With DFT-HSE06, we obtain for MgZn3O4 in R-3m a theoretical energy gap of 3.36 eV. As measured, Mg0.25Zn0.75O (alloy, wurtzite, P63mc) has a band gap of 3.8 eV (film, 300 K, optical absorption).